{"formula": "Co1 Ge4 Ni1 Pd2", "sg": "Pm", "xc": "MACE-MPA-0 (machine-learned potential)", "volume [Å³/atom]": 14.9}
{"formula": "AgCuAs2S2", "sg": "Pmn21", "case": "-1.5% uniaxial strain along [100]", "xc": "PBE+D3", "volume [Å³/atom]": 21.1}
{"formula": "Ga2Al3Sb5", "sg": "R3m", "xc": "DFT-LDA", "volume [Å³/atom]": 28.4}
{"formula": "ordered W0.75Mo0.25O3", "sg": "Pmm2", "case": "(001) plane strained biaxially by -0.8%", "xc": "r2SCAN meta-GGA", "volume [Å³/atom]": 13.9}
{"formula": "Co1 H3 Ru1", "sg": "Cmcm", "xc": "MACE-MPA-0 (machine-learned potential)", "volume [Å³/atom]": 6.8}
{"formula": "R8 Ge", "measured": "Ge (Fd-3m): volume 22.63 Å³/atom (diffraction)", "xc": "GFN1-xTB (tight binding)", "volume [Å³/atom]": 22.4}
{"formula": "rock-salt FeO", "case": "(001) plane strained biaxially by +1%", "measured": "unstrained FeO (Fm-3m): volume 10.12 Å³/atom (298 K, diffraction)", "xc": "PW91", "volume [Å³/atom]": 10.1}
{"formula": "ordered Ga0.5Al0.5N", "sg": "P3m1", "case": "P3m1-type order, 33% pairs of dissimilar atoms", "xc": "DFT (PBEsol)", "volume [Å³/atom]": 10.9}
{"formula": "Mo2S3Te", "sg": "Imm2", "case": "+1.5% biaxial strain in the (010) plane", "xc": "PBE+D3(BJ)", "volume [Å³/atom]": 19.5}
{"formula": "rutile NbO2", "sg": "P42/mnm", "measured": "NbO2 (I41/a): volume 11.72 Å³/atom (diffraction)", "xc": "DFT (PBEsol)", "volume [Å³/atom]": 11.7}
{"formula": "B20 OsSi", "case": "(111) plane strained biaxially by -1%", "measured": "unstrained OsSi (P213): volume 13.22 Å³/atom (diffraction)", "xc": "DFT (PBE)", "volume [Å³/atom]": 13.5}
{"formula": "ordered AlAs0.5Sb0.5", "sg": "R3m", "case": "(0001) plane strained biaxially by +0.75%", "xc": "DFT-LDA", "volume [Å³/atom]": 25.8}
{"formula": "Cu1 I4 In1", "sg": "R-3m", "xc": "optB88-vdW", "volume [Å³/atom]": 34.0}
{"formula": "B8 Cr1 W1", "sg": "C2/m", "case": "(001) plane strained biaxially by +3.6%", "xc": "DFT (PBE)", "volume [Å³/atom]": 8.5}
{"formula": "Fe1 Ni1 Pt1", "sg": "P3m1", "case": "(11-20) plane strained biaxially by +0.8%", "xc": "MACE-MPA-0 (machine-learned potential)", "volume [Å³/atom]": 13.4}
{"formula": "C1 Si6 Sn1", "sg": "P-42m", "xc": "r2SCAN meta-GGA", "volume [Å³/atom]": 18.7}
{"formula": "R-Nb2O5", "sg": "C2/m", "measured": "volume 14.64 Å³/atom (diffraction)", "xc": "DFT-LDA", "volume [Å³/atom]": 13.6}
{"formula": "Ag2 Al3", "sg": "P-3m1", "case": "-1.5% [0001] uniaxial strain", "xc": "r2SCAN meta-GGA", "volume [Å³/atom]": 17.5}
{"formula": "WHfMo2S8", "sg": "P-6m2", "xc": "rev-vdW-DF2", "volume [Å³/atom]": 18.8}
{"formula": "ordered In0.5Al0.5P0.5As0.5", "sg": "Pmm2", "case": "+1% [100] uniaxial strain", "xc": "PET-MAD-S 1.6 (machine-learned potential)", "volume [Å³/atom]": 24.3}
{"formula": "wurtzite InAs", "measured": "InAs (F-43m): volume 27.79 Å³/atom (diffraction)", "xc": "r2SCAN meta-GGA", "volume [Å³/atom]": 28.5}
{"formula": "Pt7Au", "sg": "Fm-3m", "xc": "DFT (PBEsol)", "volume [Å³/atom]": 15.3}
{"formula": "Fe1 La2 Mn1 O6", "sg": "R-3", "xc": "DFT (PBEsol)", "remark": "not the ground state", "volume [Å³/atom]": 11.6}
{"formula": "Br1 Cl1 I1 Pb1 Rb1", "sg": "Pmmm", "xc": "DFT-LDA", "volume [Å³/atom]": 39.5}